Simulation summary

Compound & Symmetry & Case & experimental value & Theory & Remark & Result \\
\hline
CaSnO2 & No. 99 & - & - & DFT (LDA) & - & theoretical lowest direct band-gap energy E_dir 1.782 eV \\
SnSi3Ge4 & No. 8 & Cm ordering, 46% unlike pairs & - & DFT-PBEsol & doubtful: it includes the strain energy of another functional's geometry & E − E(Cm order, 42% unlike pairs) -6.445 meV/atom \\
NaI3 & No. 139 & - & - & vdW-DF & - & average Fermi velocity 5.514 10⁵ m/s \\
Ga2NP & P3m1 & on the lattice of Al2NP & - & PET-MAD-S 1.6 (machine-learned potential) & without LO-TO splitting & maximum zone-center phonon frequency (no LO-TO splitting) 605 cm-1 \\
AgInI2 & I4/mcm & - & - & HSE06@PBE & - & theoretical bandgap energy 1.27 eV \\
Cd7S2Se5 & No. 71 & - & - & PET-MAD-S 1.6 (machine-learned potential) & - & volume per atom 22.1 Å³/atom \\
HfTa3C4 & No. 221 & - & - & PET-OMat-S (machine-learned potential) & - & longitudinal acoustic velocity (polycrystalline average) 6.216 km s⁻¹; shear sound speed (polycrystalline) 3.649 km s⁻¹; Θ_D (elastic) 533.5 K \\
AgAuO & No. 67 & ε_[100] = +2.4%, uniaxial & - & DFT-PBE & - & theoretical lowest direct band-gap energy E_dir 0.648 eV \\
Pb8S2Se5Te & No. 6 & - & - & rev-vdW-DF2 & doubtful: the gap is so narrow that the bands may be inverted & effective mass of electrons 0.13 m0 \\
CeYCo6B4 & P6/mmm & +1.5% biaxial strain in the (0001) plane & - & DFT-PBEsol & - & volume per atom 10.8 Å³/atom \\
ZrHfO4 & No. 5 & - & - & SevenNet-0 (machine-learned potential) & - & formation enthalpy -3.18 eV per atom \\
VAlO3 & No. 161 & (0001)-layered antiferromagnetic order & - & DFT-PBE & - & volume per atom 9.5 Å³/atom \\
Ge3Si & No. 31 & ε_[001] = -0.75%, uniaxial & - & DFT (LDA) & - & strain energy per atom 0.558 meV/atom; uniaxial tensile stress (negative in compression) -1.139 GPa \\
trirutile Cr2WO6 & P42/mnm & - & - & PBE+U & - & formation enthalpy -2.31 eV per atom \\
Mo2S3Se & No. 156 & - & - & PBE0@PBE & - & theoretical lowest direct band-gap energy E_dir 2.529 eV \\
SiO2 & No. 227 & - & SiO2 (P42/mnm): optical gap = 8.75 eV (single crystal, 290 K, optical absorption threshold) & PW91 & - & theoretical lowest direct band-gap energy E_dir 5.771 eV \\
Y2Ni3PCl & No. 160 & +2% strain along the [0001] axis, no transverse cell relaxation & - & DFT (LDA) & - & electronic density of states near the Fermi level (within about 0.2 eV) 0.517 states/eV per atom \\
Cd4SnS3Te2 & No. 107 & - & - & DFT (LDA) & - & volume per atom 23.0 Å³/atom \\
Ge2SSe & No. 166 & - & - & DFT-PBEsol & - & formation enthalpy -0.27 eV per atom \\
Nb2W2S7Se & No. 6 & ε_[100] = -1.2%, uniaxial & - & PBE+D3(BJ) & - & longest Se bond length in the first coordination shell 2.572 Å; mean transverse strain ε_trans 0.201 % \\
Sr2MnSnO6 & No. 123 & - & - & DFT-PBE & not the ground state; doubtful & electronic density of states near the Fermi level (within about 0.2 eV) 0.082 states/eV per atom; spin polarization ratio near the Fermi energy 57.46 % \\
Co4GeSi3 & No. 146 & ε_[11-20] = +1%, uniaxial & - & DFT-r2SCAN & - & volume per atom 10.9 Å³/atom \\
In3Al2GaO9 & P-3m1 & - & - & DFT-PBE & - & formation enthalpy -1.59 eV per atom \\
ScNiBi & No. 216 & using the ScNiSb cell parameters & - & DFT-PBEsol & - & maximum local spin moment 0.000 μB; Poisson's ratio (Hill) 0.276; longitudinal acoustic velocity (polycrystalline average) 4.918 km s⁻¹; shear sound speed (polycrystalline) 2.735 km s⁻¹; Θ_D (elastic) 344.0 K \\